1. RbMoSO6 [P312]: PBEsol (remark: doubtful) Hill shear modulus 26.64 GPa, Young's modulus E in the Hill approximation 70.58 GPa, elastic stiffness coefficient c<sub>11</sub> 200.3 GPa, elastic stiffness coefficient c<sub>12</sub> 124.7 GPa, elastic stiffness coefficient c<sub>13</sub> 17.31 GPa, elastic stiffness coefficient c<sub>33</sub> 56.33 GPa
2. KCdSbCl6 [P312]: HISS+SOC calculated lowest direct band-gap energy E<sub>dir</sub> 4.386 eV
3. ZnCoSr<sub>2</sub>O<sub>2</sub>Se<sub>2</sub> [P3m1, #156], uniaxial ε_[11-20] = -1.5%, ε<sub>⊥</sub> = 0: HSE06 (remark: not the ground state) calculated bandgap 2.6 eV
4. Cu<sub>2</sub>LaB<sub>2</sub>C [I4/mmm, #139]: HISS density of states within about 0.2 eV of the Fermi energy 0.197 states/eV per atom
5. ordered AlP<sub>0.25</sub>As<sub>0.75</sub> [Amm2, #38]: PET-OMat-S (machine-learned potential) atomic volume 23 Å3/atom
6. V2Ga [I4/mmm], on the lattice of V2Al: PBEsol ρ<sub>0λ</sub> along c 44.90 10⁻¹⁶ Ω m²
7. CuInAg [P21/m]: r2SCAN+SOC heat of formation 0.0 eV/atom
8. YNaSeTe [R3m, #160]: revPBE0 calculated lowest direct band-gap energy E<sub>dir</sub> 3.836 eV
9. HgMg2S2Se [R3m]: HISS+SOC elastic stiffness coefficient c<sub>13</sub> 41.03 GPa, elastic stiffness coefficient c<sub>33</sub> 91.47 GPa, elastic stiffness coefficient c<sub>44</sub> 17.10 GPa, ν (Hill average) 0.351, v<sub>L</sub> (polycrystal) 4.368 km s⁻¹, transverse wave speed c<sub>T</sub> in a polycrystalline solid 2.090 km s⁻¹
10. In<sub>2</sub>O<sub>3</sub> [R-3, #148]: PBEsol atomic volume 13 Å3/atom; vs experiment: In2O3 (R-3c): volume 12.61 Å³/atom (diffraction)
11. Pt<sub>3</sub>SrP [P4mm, #99]: HSE06 bulk modulus B<sub>0</sub> 134 GPa
12. MoV [Pm-3m, #221]: MS-PBEl atomic volume 14 Å3/atom
13. Mo<sub>3</sub>NbTaHf [Cmm2, #35]: PET-MAD-S 1.6 (machine-learned potential) heat of formation 0.0 eV/atom
14. Ba2HgS2Br2 [C2/m]: optB88-vdW (remark: doubtful: it includes the strain energy of another functional's geometry) heat of formation -1.8 eV/atom
15. AgCuCl<sub>2</sub> [P-4m2, #115]: PET-MAD-S 1.6 (machine-learned potential) minimum optical phonon frequency ω<sub>min</sub> at the Γ point (imaginary modes negative) 21.71 cm-1
16. wurtzite BP [P63mc], -0.8% uniaxial strain along [0001]: CAM-B3LYP calculated bandgap 4.7 eV; vs experiment: unstrained BP (F-43m): band gap 2.0 eV (300 K)